DFT-HSE06 predicts that C$_6$H$_{12}$MnO$_{14}$P$_2$ (P$\bar{1}$) has a computed band gap E$_g$ of 3.83 eV. DFT-HSE06 gives ZnSnO3 (R-3c) a computed band gap E$_g$ of 3.15 eV. Experiment gives ZnSnO3 (R-3) an optical gap of 3.7 eV (at an unstated temperature, by optical absorption). DFT-HSE06 gives YCo$_3$Ni$_2$ (P6/mmm) a computed band gap E$_g$ of 0.00 eV. DFT-HSE06 predicts that C$_8$H$_{20}$Br$_2$N$_2$ (P2$_1$/c) has a computed band gap E$_g$ of 6.22 eV. DFT-HSE06 gives Cs$_2$TmNpSe$_4$ (P2/m) (remark: 4f levels left out) a computed band gap E$_g$ of 1.50 eV. DFT-r2SCAN predicts that LaHf$_2$Ir$_2$ (I4/mmm) has a computed band gap E$_g$ of 0.00 eV. DFT-HSE06 predicts that Rb$_4$NaI$_5$ (R$\bar{3}$m) has a computed band gap E$_g$ of 4.77 eV. DFT-HSE06 predicts that Ba$_2$ScTaS$_6$ (P2$_1$/c) has a computed band gap E$_g$ of 1.58 eV.